First-principles data

Q: What does Stillinger-Weber (force field) give for Cd6SeTe5 (P-4m2)?
A: The mean atomic volume is 33 Å3/atom.

Q: What does TPSS give for Sc₄Sb₃Se (Pm3̄m)?
A: The mean atomic volume is 24 Å3/atom.

Measurements on unstrained AgF (Fm-3m) find a volume of 14.89 Å³/atom (diffraction).
Q: What does HSE give for AgF (P6₃/mmc) ((0001) biaxial strain, ε = -1.2%) (remark: doubtful: it relaxed to a cell whose proportions differ from the given one's by over 8%)?
A: The mean atomic volume is 15 Å3/atom.

Measurements on CsAgCl2 (Cmcm) find a volume of 29.84 Å³/atom (diffraction).
Task: estimate the GGA-PBEsol result for CsAgCl₂ (R3̄m).
Answer: mean atomic volume 47 Å3/atom

Task: estimate the r²SCAN result for YTlSSe (P-6m2) (-2.4% uniaxial strain along [0001]).
Answer: mean atomic volume 27 Å3/atom

Q: What does GGA-PBEsol give for HgBe₃S₂Se₂ (Pmm2) ((001) biaxial strain, ε = +1.6%)?
A: The mean atomic volume is 18 Å3/atom.

Task: estimate the GGA-PBEsol result for AlBN2 (P-4m2) (at 2.5 GPa).
Answer: mean atomic volume 8 Å3/atom

Q: What does r²SCAN give for Lu₂PdAg (P4/mmm)?
A: The mean atomic volume is 21 Å3/atom.

Task: estimate the LDA result for HfTiSe₂Te₂ (P2/m) (uniaxially strained by -1% along [010]).
Answer: mean atomic volume 24 Å3/atom

Task: estimate the SCAN+rVV10 result for SrRhGeSi₂ (I4mm).
Answer: mean atomic volume 18 Å3/atom

Q: What does PET-MAD-S 1.6 (machine-learned potential) give for Mg₂Zn₄TeSSe₄ (C2/m)?
A: The mean atomic volume is 20 Å3/atom.

Task: estimate the HSE12s result for In₅Al (C2/m) (remark: doubtful: it relaxed to a cell whose proportions differ from the given one's by over 8%).
Answer: mean atomic volume 25 Å3/atom

When HfO2 (P21/c) is measured, the volume is 11.53 Å³/atom (diffraction).
Task: estimate the PET-OMAD-S (machine-learned potential) result for tetragonal HfO₂.
Answer: mean atomic volume 11 Å3/atom

Q: What does TM give for SmIr₂Sn₂ (I4/mmm)?
A: The mean atomic volume is 21 Å3/atom.

Q: What does PET-MAD-S 1.6 (machine-learned potential) give for HgInPTe (R3m) (-1.5% biaxial strain in the (10-10) plane)?
A: The mean atomic volume is 29 Å3/atom.

Task: estimate the HSE06+D3(BJ) result for Si₂Sb₂TeSe₅ (P1) (P = 2 GPa).
Answer: mean atomic volume 24 Å3/atom